Task: estimate the DFT-LDA result for In substituting for Ge (site 4 of 6) in SnGe6Pb in P3m1 (1 in 24).
Answer: lattice constant a 4.158 Å, lattice constant c 13.78 Å, mean distance from the doped site to its 4 nearest neighbours 2.604 Å and change in volume per atom 0.958 %

Task: estimate the DFT (PBEsol) result for the neutral point defect V_{Ba} (site 1 of 2) in Ba2BiSbO4Cl2 in Amm2, orthorhombic (relative to the pure elements, supercell of 30 atoms).
Answer: formation energy 8.14 eV

Q: What does DFT (PBEsol) give for a (100) film of LiFeAs (about 8 Å thick, with Cd for the outermost Li)?
A: The density of states within about 0.2 eV of the Fermi level is 0.693 states/eV per atom, the spin polarisation near the Fermi level is -12.69 % and the largest spin moment on one atom is 2.106 μB.

Q: What does PET-MAD-S 1.6 (machine-learned potential) give for PdAuSn8 in C222, orthorhombic?
A: The lowest optical phonon at the zone centre (negative if imaginary) is 42.44 cm⁻¹.

Q: What does PET-OMat-S (machine-learned potential) give for Co3AlFe2 in P-3m1, trigonal?
A: The shear modulus (Hill average) is 93.96 GPa, the Young's modulus (Hill average) is 241.4 GPa, the highest zone-centre vibration of the computed cell is 349.0 cm⁻¹, the energy of mixing from CoAl and CoFe in the Pm-3m structure is -8.048 meV/atom, the Poisson's ratio (Hill average) is 0.284 and the longitudinal speed of sound in a polycrystal is 6.431 km/s.

Task: estimate the PET-MAD-S 1.6 (machine-learned potential) result for the (010) surface of InAlN2 in Pna21 (16.6 Å film).
Answer: surface energy 1.89 J/m2

Task: estimate the SevenNet-0+D3(BJ) (machine-learned potential) result for MgZnCd4O6 in C2, monoclinic.
Answer: volume 15.0 Å³/atom

Q: What does HSE06@PBE give for rocksalt zinc monoxide?
A: The computed widest gap near the Fermi level is 2.610 eV and the computed gap between filled and empty levels is 2.610 eV.
When ZnO (hexagonal) is measured, the band gap is 3.2 eV (300 K, direct).

Task: estimate the DFT (PBEsol) result for a (0 0 1)-oriented ordered Zr0.5Ti0.5O2 surface in I41/a, tetragonal (7.8 Å thick film).
Answer: computed band gap 3.10 eV
In the lab, bulk Zr0.5Ti0.5O2 (alloy, Pbcn) shows a band gap of 3.65 eV (diffuse reflectance at room temperature).

Task: estimate the DFT (PBE) result for a (1 1 0)-oriented TiNbSi4 surface in F222, orthorhombic (6.2 Å thick film).
Answer: work function 3.97 eV

Task: estimate the r2SCAN meta-GGA result for Al2InGaO6 in R3.
Answer: lattice constant a 5.008 Å and lattice constant c 13.33 Å

Task: estimate the DFT (PBE) result for the neutral point defect V_{Y} in AlB2-type yttrium diboride (Y-rich limit, 24-atom supercell).
Answer: formation energy 4.62 eV